DFT-PBEsol run on monoclinic Ga₅AlN₆ in Cm finished: a = 11.68 Å, cell length b = 3.170 Å, c-axis lattice parameter = 7.529 Å, ρ_calc = 5.674 g/cc, mean nearest-neighbour (NN) spacing = 1.927 Å, cell angle beta (conventional cell) = 105.2 °
DFT-PBE run on orthorhombic Y₂Sc₃In₂N₇ in Imm2 finished: a = 3.324 Å, cell length b = 4.731 Å, c-axis lattice parameter = 23.00 Å, ρ_calc = 5.878 g/cc, mean nearest-neighbour (NN) spacing = 2.305 Å
DFT-PBE run on tetragonal RhCoPt₂ in P4/mmm finished: a = 3.843 Å, c-axis lattice parameter = 7.705 Å
DFT-PBEsol run on CuBr in Pa-3, at 6 GPa finished: a = 6.602 Å, ρ_calc = 6.624 g/cc, mean nearest-neighbour (NN) spacing = 2.365 Å, distance from bromine to the closest atom in its first coordination shell = 2.365 Å, maximum distance from Br to its first-shell neighbors = 2.567 Å, ΔV/V_0 = -7.499 % [experiment: CuBr (zincblende, F-43m) at ambient pressure: density 5.169 g/cm³ (single crystal, 300 K, X-ray density)]
DFT-r2SCAN run on Zr2NbWC4 in C2/m, -1.2% uniaxial strain along [100] finished: a = 10.59 Å, cell length b = 3.222 Å, c-axis lattice parameter = 5.569 Å, ρ_calc = 8.992 g/cc, mean nearest-neighbour (NN) spacing = 2.240 Å, distance from zirconium to the closest atom in its first coordination shell = 2.310 Å
DFT-PBE run on orthorhombic VTaO₄ in Cmmm finished: a = 6.617 Å, cell length b = 6.742 Å, c-axis lattice parameter = 3.036 Å, ρ_calc = 7.255 g/cc, mean nearest-neighbour (NN) spacing = 2.003 Å
DFT-PBEsol run on monoclinic ordered Ge₁.₅Si₁.₅N₄ in Pm, -0.75% uniaxial deformation along [100] finished: a = 7.764 Å, cell length b = 2.999 Å, c-axis lattice parameter = 7.851 Å, ρ_calc = 4.327 g/cc, mean nearest-neighbour (NN) spacing = 1.768 Å, distance from nitrogen to the closest atom in its first coordination shell = 1.737 Å
DFT-PBE run on tetragonal YCoGa₅ in P4/mmm, (001) biaxial strain, ε = +1.5% finished: a = 4.291 Å, c-axis lattice parameter = 6.776 Å, ρ_calc = 6.608 g/cc, mean nearest-neighbour (NN) spacing = 2.644 Å, distance from cobalt to the closest atom in its first coordination shell = 2.499 Å, maximum distance from Co to its first-shell neighbors = 2.499 Å [experiment: unstrained YCoGa5 (HoCoGa5-type tetragonal, P4/mmm): a = 4.213, c = 6.793 Å (single crystal, 296 K, single-crystal X-ray diffraction)]
DFT-PBE run on tetragonal LaMn₂Os₂B₄ in P4₂ finished: a = 7.419 Å, c-axis lattice parameter = 3.961 Å
DFT-PBEsol run on tetrataenite (FeNi), (001) biaxial strain, ε = +1% finished: a = 2.492 Å, c-axis lattice parameter = 3.499 Å, ρ_calc = 8.755 g/cc, mean nearest-neighbour (NN) spacing = 2.483 Å, distance from iron to the closest atom in its first coordination shell = 2.483 Å, maximum distance from Fe to its first-shell neighbors = 2.492 Å [experiment: unstrained FeNi (tetrataenite, P4/mmm): density 8.28 g/cm³; unstrained FeNi (tetrataenite, tetraauricupride type, P4/mmm): a = 2.533, c = 3.582 Å (primitive tetragonal cell, Z=1)]
DFT-PBE run on Ba2ZrPbO6 in P4/mmm, -3% biaxial strain in the (001) plane finished: a = 4.165 Å, c-axis lattice parameter = 8.713 Å, ρ_calc = 7.349 g/cc, mean nearest-neighbour (NN) spacing = 2.262 Å, distance from zirconium to the closest atom in its first coordination shell = 2.083 Å, maximum distance from Zr to its first-shell neighbors = 2.118 Å
DFT-PBE run on Y2BiTaO7 in Imma finished: a = 7.473 Å, cell length b = 7.666 Å, c-axis lattice parameter = 10.84 Å, ρ_calc = 7.273 g/cc, mean nearest-neighbour (NN) spacing = 2.123 Å
DFT-PBEsol run on marcasite-type FeP2 in Pnnm, +4.5% biaxial strain in the (001) plane finished: a = 5.144 Å, cell length b = 5.836 Å, c-axis lattice parameter = 2.637 Å, ρ_calc = 4.941 g/cc, mean nearest-neighbour (NN) spacing = 2.278 Å, distance from iron to the closest atom in its first coordination shell = 2.278 Å [experiment: FeP2 (oP6, Pnnm): a = 4.99 Å (on the paper's own axes); unstrained FeP2 (loellingite, Pnnm): density 5.107 g/cm³ (298 K)]
DFT-PBEsol run on tetragonal SrHfBi₂Sb₄ in P4/mmm, at p = 1 GPa finished: a = 5.148 Å, c-axis lattice parameter = 8.073 Å, ρ_calc = 9.090 g/cc, mean nearest-neighbour (NN) spacing = 3.211 Å, distance from bismuth to the closest atom in its first coordination shell = 3.148 Å, maximum distance from Bi to its first-shell neighbors = 4.037 Å
DFT-PBE run on rhombohedral SnCSi₆ in R3m, (0001) biaxial strain, ε = +1.5% finished: a = 7.635 Å, c-axis lattice parameter = 9.273 Å, ρ_calc = 3.185 g/cc, mean nearest-neighbour (NN) spacing = 2.191 Å, distance from carbon to the closest atom in its first coordination shell = 2.048 Å, maximum distance from C to its first-shell neighbors = 2.048 Å
DFT-PBEsol run on rhombohedral WMoN in R3m, at p = 4.5 GPa finished: a = 2.863 Å, c-axis lattice parameter = 14.85 Å, ρ_calc = 13.88 g/cc, mean nearest-neighbour (NN) spacing = 2.133 Å, distance from molybdenum to the closest atom in its first coordination shell = 2.132 Å, maximum distance from Mo to its first-shell neighbors = 2.132 Å
DFT-PBEsol run on trigonal SnSi₂Ge₃ in P3m1, +0.8% uniaxial deformation along [1-100] finished: a = 4.076 Å, c-axis lattice parameter = 9.971 Å, ρ_calc = 4.571 g/cc, mean nearest-neighbour (NN) spacing = 2.454 Å, distance from germanium to the closest atom in its first coordination shell = 2.392 Å, maximum distance from Ge to its first-shell neighbors = 2.561 Å
DFT-PBE run on hexagonal NbMoN₂ in P6₃/mmc, +1.6% uniaxial deformation along [0001] finished: a = 2.879 Å, c-axis lattice parameter = 11.76 Å, ρ_calc = 8.528 g/cc, mean nearest-neighbour (NN) spacing = 2.190 Å, distance from molybdenum to the closest atom in its first coordination shell = 2.159 Å, maximum distance from Mo to its first-shell neighbors = 2.159 Å
DFT-PBEsol run on orthorhombic Ti₅Mo₂C₃N₄ in Imm2, (100) biaxial strain, ε = +1.5% finished: a = 2.980 Å, cell length b = 4.315 Å, c-axis lattice parameter = 21.48 Å, ρ_calc = 6.294 g/cc, mean nearest-neighbour (NN) spacing = 2.114 Å, distance from carbon to the closest atom in its first coordination shell = 2.090 Å
DFT-PBE run on orthorhombic Tb₃Co₄P₄ in Pmmm finished: a = 3.825 Å, cell length b = 3.861 Å, c-axis lattice parameter = 11.52 Å
DFT-r2SCAN run on orthorhombic Ru₄IrCu₃Al₆ in Amm2, (001) biaxial strain, ε = +1% finished: a = 3.045 Å, cell length b = 4.165 Å, c-axis lattice parameter = 29.34 Å, ρ_calc = 8.469 g/cc, mean nearest-neighbour (NN) spacing = 2.531 Å, distance from aluminum to the closest atom in its first coordination shell = 2.441 Å
DFT-PBEsol run on orthorhombic ordered Ta₀.₅Nb₀.₅As₀.₅P₀.₅ in Imm2, -3% uniaxial deformation along [100] finished: a = 3.260 Å, cell length b = 3.430 Å, c-axis lattice parameter = 11.55 Å, ρ_calc = 9.763 g/cc, mean nearest-neighbour (NN) spacing = 2.527 Å, distance from phosphorus to the closest atom in its first coordination shell = 2.498 Å
DFT-r2SCAN run on monoclinic Y₂AlBN₄ in Cm, at p = 5 GPa finished: a = 10.92 Å, cell length b = 3.352 Å, c-axis lattice parameter = 6.159 Å, ρ_calc = 4.476 g/cc, mean nearest-neighbour (NN) spacing = 1.769 Å, distance from yttrium to the closest atom in its first coordination shell = 2.151 Å
DFT-PBE run on rhombohedral MgFeO₃ in R-3, (0001) biaxial strain, ε = +1% finished: a = 5.004 Å, c-axis lattice parameter = 13.63 Å, ρ_calc = 4.320 g/cc, mean nearest-neighbour (NN) spacing = 1.929 Å, distance from iron to the closest atom in its first coordination shell = 1.902 Å, maximum distance from Fe to its first-shell neighbors = 1.902 Å
DFT-PBEsol run on rhombohedral ordered Ge₀.₁₂₅Si₀.₈₇₅ in R3 finished: a = 9.410 Å, c-axis lattice parameter = 5.749 Å, ρ_calc = 3.042 g/cc, mean nearest-neighbour (NN) spacing = 2.354 Å, distance from silicon to the closest atom in its first coordination shell = 2.340 Å, maximum distance from Si to its first-shell neighbors = 2.426 Å
DFT-PBE run on orthorhombic SnSO₅ in Pnma finished: a = 11.70 Å, cell length b = 5.434 Å, c-axis lattice parameter = 6.869 Å, ρ_calc = 3.510 g/cc, mean nearest-neighbour (NN) spacing = 1.603 Å
DFT-PBE run on Zr2OsCu in P4/mmm, +1.6% uniaxial strain along [110] finished: a = 3.279 Å, c-axis lattice parameter = 6.597 Å, ρ_calc = 10.21 g/cc, mean nearest-neighbour (NN) spacing = 2.824 Å, distance from copper to the closest atom in its first coordination shell = 2.830 Å, maximum distance from Cu to its first-shell neighbors = 2.869 Å
DFT-PBEsol run on tetragonal ordered Sc₀.₂₅In₀.₂₅Al₀.₅N in I-4, (001) biaxial strain, ε = -2% finished: a = 4.593 Å, c-axis lattice parameter = 9.319 Å, ρ_calc = 4.557 g/cc, mean nearest-neighbour (NN) spacing = 1.949 Å, distance from indium to the closest atom in its first coordination shell = 2.148 Å, maximum distance from In to its first-shell neighbors = 2.148 Å
DFT-PBE run on orthorhombic ZrCrSi in Pnma finished: a = 6.760 Å, cell length b = 3.497 Å, c-axis lattice parameter = 7.910 Å
DFT-PBEsol run on Ge9Si7 in Pm, +2.4% biaxial strain in the (100) plane finished: a = 6.719 Å, cell length b = 4.032 Å, c-axis lattice parameter = 13.21 Å, ρ_calc = 3.945 g/cc, mean nearest-neighbour (NN) spacing = 2.413 Å, distance from silicon to the closest atom in its first coordination shell = 2.389 Å
DFT-r2SCAN run on orthorhombic La₂TiO₅ in Pnma finished: a = 11.03 Å, cell length b = 3.925 Å, c-axis lattice parameter = 11.44 Å, ρ_calc = 5.442 g/cc, mean nearest-neighbour (NN) spacing = 2.074 Å, distance from titanium to the closest atom in its first coordination shell = 1.785 Å [experiment: a = 10.97, b = 3.93, c = 11.37 Å (diffraction, on the paper's own axes), density 5500 kg/m³]
DFT-PBE run on tetragonal PtCo₂Al₆ in P4/mmm, at p = 8 GPa finished: a = 4.104 Å, c-axis lattice parameter = 8.028 Å, ρ_calc = 5.832 g/cc, mean nearest-neighbour (NN) spacing = 2.428 Å, distance from aluminum to the closest atom in its first coordination shell = 2.415 Å, maximum distance from Al to its first-shell neighbors = 2.902 Å